DFT results

We ran PBEsol on Nb2ZrMoO8 [Pmm2, #25] and found that its lattice parameter a is 3.520 Å, its b is 3.521 Å, its lattice constant c is 9.883 Å, its density is 6.791 g/cc, its mean distance to the closest neighbouring atom is 2.081 Å and its shortest O–neighbor distance in the first coordination shell is 2.052 Å.

When HfSnSe4 [P3m1] (at 1.5 GPa) is calculated with PBE+D3(BJ), the lattice parameter a is 3.742 Å, the lattice constant c is 11.96 Å, the density is 7.021 g/cc, the mean distance to the closest neighbouring atom is 2.682 Å and the mean distance d_avg of the 6 nearest atoms from the Hf site is 2.671 Å.

We ran PBE on Sr2TiSnO6 [Fm-3m, #225] (at 6 GPa) and found that its lattice parameter a is 7.959 Å, its density is 5.768 g/cc, its mean distance to the closest neighbouring atom is 2.126 Å, its shortest O–neighbor distance in the first coordination shell is 1.942 Å, its maximum first-shell O–neighbour separation r_max is 2.037 Å and its volumetric strain is -3.500 %.

We ran PBE+D3(BJ) on NbMoS4 [Pmma] (at 2 GPa) and found that its lattice parameter a is 11.62 Å, its b is 3.213 Å, its lattice constant c is 5.568 Å, its density is 5.065 g/cc, its mean distance to the closest neighbouring atom is 2.411 Å and its mean distance d_avg of the 6 nearest atoms from the Nb site is 2.440 Å.

When Pb6S5Se [C2/m, #12] (at 1 GPa) is calculated with r²SCAN, the lattice parameter a is 18.42 Å, the b is 4.225 Å, the lattice constant c is 8.452 Å, the density is 7.691 g/cc, the mean distance to the closest neighbouring atom is 2.961 Å and the shortest Pb–neighbor distance in the first coordination shell is 2.945 Å.

When Ta6NbC7 [Immm, #71] (under biaxial strain of +0.5% in the (001) plane) is calculated with r²SCAN, the lattice parameter a is 3.170 Å, the b is 4.492 Å, the lattice constant c is 22.04 Å, the density is 13.37 g/cc, the mean distance to the closest neighbouring atom is 2.229 Å and the shortest C–neighbor distance in the first coordination shell is 2.220 Å.

When HfZrN2 [P4/mmm] is calculated with PBEsol, the lattice parameter a is 3.197 Å, the lattice constant c is 4.526 Å, the density is 10.69 g/cc and the mean distance to the closest neighbouring atom is 2.260 Å.

When HgZnSSe [R3m] (at 4 GPa) is calculated with PBE, the lattice parameter a is 3.998 Å, the lattice constant c is 20.34 Å, the density is 6.669 g/cc, the mean distance to the closest neighbouring atom is 2.427 Å, the shortest Zn–neighbor distance in the first coordination shell is 2.393 Å and the maximum first-shell Zn–neighbour separation r_max is 2.420 Å.

When rock-salt InAs is calculated with PBEsol, the lattice parameter a is 5.656 Å, the density is 6.966 g/cc and the mean distance to the closest neighbouring atom is 2.828 Å. In the lab, InAs (zincblende, F-43m) shows a density of 5.667 g/cm³.

When ordered Cd0.5Zn0.5Sn2O5 [Amm2, #38] (under biaxial strain of -2% in the (010) plane) is calculated with r²SCAN, the lattice parameter a is 10.33 Å, the b is 4.018 Å, the lattice constant c is 10.32 Å, the density is 6.299 g/cc, the mean distance to the closest neighbouring atom is 2.021 Å and the shortest Cd–neighbor distance in the first coordination shell is 2.122 Å.

When rhombohedral KNbO3 [R3m] is calculated with PBE, the lattice parameter a is 5.737 Å, the lattice constant c is 7.065 Å, the density is 4.453 g/cc and the mean distance to the closest neighbouring atom is 2.069 Å. In experiments on KNbO3 (orthorhombic, Amm2), the density is 4.617 g/cm³.

We ran PBE on Li2HfWO6 [R3, #146] (uniaxial strain ε = +3.6% along [0001]) and found that its lattice parameter a is 5.155 Å, its lattice constant c is 14.44 Å, its density is 7.077 g/cc, its mean distance to the closest neighbouring atom is 1.970 Å, its shortest Hf–neighbor distance in the first coordination shell is 2.011 Å and its maximum first-shell Hf–neighbour separation r_max is 2.195 Å.

We ran PBE on C14 Laves phase NbFe2 (spin-unpolarized) and found that its lattice parameter a is 4.763 Å, its lattice constant c is 7.773 Å, its density is 8.900 g/cc and its mean distance to the closest neighbouring atom is 2.487 Å. Experiment gives NbFe2 (hexagonal, P63/mmc) a = 4.834, c = 7.88 Å.

When TiN (uniaxial strain ε = +1.5% along [111]) is calculated with PBEsol, the lattice parameter a is 4.215 Å, the density is 5.491 g/cc, the mean distance to the closest neighbouring atom is 2.107 Å, the shortest Ti–neighbor distance in the first coordination shell is 2.107 Å, the maximum first-shell Ti–neighbour separation r_max is 2.107 Å and the average transverse strain is -0.378 %. Experimentally, unstrained TiN (Fm-3m) has a = 4.23 Å. Experimentally, unstrained TiN (cubic, Fm-3m) has a density of 5.39 g/cm³ (298 K, from lattice constants).

When InTlBi2 [P3m1, #156] (at 1.5 GPa) is calculated with PBEsol, the lattice parameter a is 4.728 Å, the lattice constant c is 7.752 Å, the density is 8.156 g/cc, the mean distance to the closest neighbouring atom is 2.891 Å, the shortest Tl–neighbor distance in the first coordination shell is 2.910 Å and the maximum first-shell Tl–neighbour separation r_max is 2.931 Å.

We ran PBE+U on AuFeO3 [Cm] and found that its lattice parameter a is 20.07 Å, its b is 3.379 Å, its lattice constant c is 8.568 Å and its β (conventional cell) is 111.6 °.

When IrV3O6 [R3m] (-3% biaxial strain in the (0001) plane) is calculated with PBE, the lattice parameter a is 5.894 Å, the lattice constant c is 21.13 Å, the density is 3.455 g/cc, the mean distance to the closest neighbouring atom is 1.744 Å, the shortest O–neighbor distance in the first coordination shell is 1.693 Å and the maximum first-shell O–neighbour separation r_max is 1.809 Å.

We ran PBE on hcp Lu and found that its lattice parameter a is 3.503 Å, its lattice constant c is 5.470 Å, its density is 9.998 g/cc, its mean distance to the closest neighbouring atom is 3.401 Å, its shortest Lu–neighbor distance in the first coordination shell is 3.401 Å and its maximum first-shell Lu–neighbour separation r_max is 3.503 Å. In experiments on it, a = 3.5, c = 5.5 Å (hcp) and the density is 9.84 g/cm³ (hexagonal, 298 K).

When BaCu2PBr [I4mm, #107] (under biaxial strain of +1% in the (001) plane) is calculated with PBE, the lattice parameter a is 4.188 Å, the lattice constant c is 14.42 Å, the density is 4.928 g/cc, the mean distance to the closest neighbouring atom is 2.717 Å, the shortest P–neighbor distance in the first coordination shell is 2.237 Å and the maximum first-shell P–neighbour separation r_max is 2.237 Å.

When Ag2CuSn [Pmm2, #25] (under biaxial strain of -0.8% in the (001) plane) is calculated with PBEsol, the lattice parameter a is 4.558 Å, the b is 5.852 Å, the lattice constant c is 5.020 Å, the density is 9.872 g/cc, the mean distance to the closest neighbouring atom is 2.812 Å and the shortest Sn–neighbor distance in the first coordination shell is 2.813 Å.

When InSb (under biaxial strain of -1% in the (111) plane) is calculated with PBE, the lattice parameter a is 6.605 Å, the density is 5.455 g/cc, the mean distance to the closest neighbouring atom is 2.857 Å, the shortest Sb–neighbor distance in the first coordination shell is 2.857 Å, the maximum first-shell Sb–neighbour separation r_max is 2.870 Å and the ε_⊥ (normal to the (111) plane) is 0.578 %. In experiments on unstrained InSb (cubic, F-43m), a = 6.48 Å. In experiments on unstrained InSb (zincblende, F-43m), the density is 5780 kg/m³ (298 K).

When Cu2WS2Se2 [Fmm2, #42] (uniaxial strain ε = -0.8% along [010]) is calculated with PBE+D3(BJ), the lattice parameter a is 7.647 Å, the b is 7.752 Å, the lattice constant c is 10.19 Å, the density is 5.859 g/cc, the mean distance to the closest neighbouring atom is 2.298 Å and the shortest Se–neighbor distance in the first coordination shell is 2.374 Å.

When ordered Ge0.625Si0.375 [Pm, #6] is calculated with PBEsol, the lattice parameter a is 6.479 Å, the b is 3.923 Å, the lattice constant c is 6.793 Å, the density is 4.303 g/cc, the mean distance to the closest neighbouring atom is 2.399 Å and the β (conventional cell) is 90.01 °.

We ran PBE+D3(BJ) on AlCl3 [C2/m, #12] (at 2 GPa) and found that its lattice parameter a is 5.843 Å, its b is 10.11 Å, its lattice constant c is 5.905 Å, its density is 2.684 g/cc, its mean distance to the closest neighbouring atom is 2.313 Å and its shortest Al–neighbor distance in the first coordination shell is 2.312 Å. Experimentally, AlCl3 (C2/m) has a = 5.914, b = 10.234, c = 6.148 Å (diffraction structure refinement, on the paper's own axes). Experimentally, AlCl3 (C2/m) at ambient pressure has a density of 2.44 g/cm³ (288 to 298 K).